Compound & Symmetry & experiment & Functional & Volume [Å³/atom] \\
\hline
bcc iron & Im-3m, cubic & volume = 11.84 Å³/atom (diffraction) & EAM (force field) & 11.8 \\